NbRu3O8 [Cmmm], P = 4 GPa; DFT-PBEsol; DOS near EF (about ±0.4 eV): 0.521 states/eV per atom
TaW3Si8 [Pmmm], +3% biaxial strain in the (001) plane, other dimensions held; DFT-PBEsol; DOS near EF (about ±0.4 eV): 0.221 states/eV per atom; E(ε) − E(0): 37.56 meV/atom; half-trace of the in-plane stress tensor (compression negative): 13.61 GPa
TiTaNb5N7 [I4mm]; DFT-r2SCAN; DOS near EF (about ±0.4 eV): 0.429 states/eV per atom
Sb2TaOsO8 [I-4]; DFT-PBE (remark: doubtful); DOS near EF (about ±0.4 eV): 0.232 states/eV per atom; max. atomic spin moment ms: 0.292 μB
magnetite (Fe3O4); DFT (LDA); DOS near EF (about ±0.4 eV): 0.532 states/eV per atom; spin polarization around the Fermi energy: -59.92 %; max. atomic spin moment ms: 3.412 μB; vs observed: ordered moment 4 μB (powder, for Fe, 298 K, A (tetrahedral) site, room temperature uncertain)
TiZr2Al [R-3m]; DFT-r2SCAN; DOS near EF (about ±0.4 eV): 0.647 states/eV per atom; max. atomic spin moment ms: 1.516 μB
NaVO2 [C2/m], -0.5% biaxial strain parallel to (001); DFT-PBEsol; DOS near EF (about ±0.4 eV): 0.540 states/eV per atom; max. atomic spin moment ms: 1.460 μB; E(ε) − E(0): 0.519 meV/atom; half-trace of the in-plane stress tensor (compression negative): -1.338 GPa; vs observed: unstrained NaVO2 (C2/m): ordered moment 0.98 μB (powder, for V)
La5Sn3 [P63/mcm]; DFT-PBE; DOS near EF (about ±0.4 eV): 1.094 states/eV per atom
Ta3Hf4TiSi8 [Pmm2]; DFT-PBEsol; DOS near EF (about ±0.4 eV): 0.529 states/eV per atom
AlInAs2 [P3m1]; DFT (LDA); DOS near EF (about ±0.4 eV): 0.226 states/eV per atom
Zr4TaNbMo2N8 [Fmm2]; DFT-PBEsol; DOS near EF (about ±0.4 eV): 0.335 states/eV per atom
VCrSe2 [C2/m]; DFT-PBE; DOS near EF (about ±0.4 eV): 0.629 states/eV per atom; max. atomic spin moment ms: 3.413 μB
Sn2SeTe3 [P3m1]; rev-vdW-DF2 (remark: doubtful); DOS near EF (about ±0.4 eV): 0.575 states/eV per atom
RuCoNi2Si8 [R-3m]; DFT-PBE; DOS near EF (about ±0.4 eV): 0.283 states/eV per atom
Hf2TaNi2Si3 [Cm], (001) in-plane biaxial strain of -2.4%, no out-of-plane cell relaxation; DFT-PBEsol; DOS near EF (about ±0.4 eV): 0.417 states/eV per atom; half-trace of the in-plane stress tensor (compression negative): -12.57 GPa
AgCu3As4S4 [Pm], -3% biaxial strain parallel to (001); revPBE+D3(BJ); DOS near EF (about ±0.4 eV): 0.095 states/eV per atom